Simulation summary

DFT-PBEsol run on Fe₃NiB₄ (Imm2, #44), -2% uniaxial strain along [001] finished: density of states within about 0.2 eV of the Fermi level = 0.552 states/eV per atom, spin polarisation near the Fermi level = -55.96 %, largest spin moment on one atom = 1.329 μB, energy relative to the unstrained cell = 4.536 meV/atom, uniaxial stress, positive in tension = -9.336 GPa
vdW-DF2 run on WNbO₄ (P6̄m2, #187) finished: density of states within about 0.2 eV of the Fermi level = 0.428 states/eV per atom
DFT-PBE run on FeNiB (Fmmm) finished: density of states within about 0.2 eV of the Fermi level = 0.790 states/eV per atom, spin polarisation near the Fermi level = -15.85 %, largest spin moment on one atom = 1.841 μB
SCAN run on YAg₃B (Pm3̄m, #221) finished: density of states within about 0.2 eV of the Fermi level = 0.357 states/eV per atom
DFT-PBEsol run on Pb₂ZrNbO₆ (P4mm, #99) finished: density of states within about 0.2 eV of the Fermi level = 0.306 states/eV per atom
DFT (LDA) run on Si₂CGe (Pmn2₁, #31), -1.5% biaxial strain in the (001) plane finished: density of states within about 0.2 eV of the Fermi level = 0.128 states/eV per atom
DFT-r2SCAN run on YZn₅ (P6/mmm, #191) finished: density of states within about 0.2 eV of the Fermi level = 0.281 states/eV per atom
DFT (LDA) run on Ni2Ge (P63/mmc), at 9 GPa finished: density of states within about 0.2 eV of the Fermi level = 0.564 states/eV per atom
WC run on CuCdGaO3 (P3m1) (remark: doubtful: the average over energy may be far from the value at the Fermi level itself, and can even change the other way) finished: density of states within about 0.2 eV of the Fermi level = 0.590 states/eV per atom
r²SCAN+rVV10 run on ZnHfH6 (R-3m), at 20 GPa finished: density of states within about 0.2 eV of the Fermi level = 0.033 states/eV per atom
PBE+U run on NbV2O6 (P-3m1), on the lattice of NbZr2O6 (remark: doubtful: the average over energy may be far from the value at the Fermi level itself, and can even change the other way) finished: density of states within about 0.2 eV of the Fermi level = 0.462 states/eV per atom
AM05 run on LiLaCdAs₂ (Pmmm, #47), at 5 GPa (remark: doubtful) finished: density of states within about 0.2 eV of the Fermi level = 0.315 states/eV per atom
PW91 run on ZrPtSi₂ (Pmn2₁, #31), +3% biaxial strain in the (001) plane finished: density of states within about 0.2 eV of the Fermi level = 0.301 states/eV per atom
PBE+D3(BJ) run on ordered FeS₀.₂₅Te₀.₇₅ (Pmm2, #25) finished: density of states within about 0.2 eV of the Fermi level = 0.684 states/eV per atom, spin polarisation near the Fermi level = 1.64 %, largest spin moment on one atom = 2.022 μB
DFT-PBE run on Pt3Cd3SnSb (Pm), +2% biaxial strain in the (100) plane (remark: doubtful) finished: density of states within about 0.2 eV of the Fermi level = 0.310 states/eV per atom
DFT-PBE run on NiPt (R3̄m, #166), +2% biaxial strain in the (0001) plane, other dimensions held finished: density of states within about 0.2 eV of the Fermi level = 1.519 states/eV per atom, mean Fermi velocity = 3.116 10⁵ m/s, spin polarisation near the Fermi level = -67.34 %, largest spin moment on one atom = 0.801 μB, mean in-plane stress, positive in tension = 9.078 GPa [experiment: unstrained Ni0.5Pt0.5 (alloy, Fm-3m): ordered moment 0.28 μB (for Ni, magnetic diffuse neutron scattering)]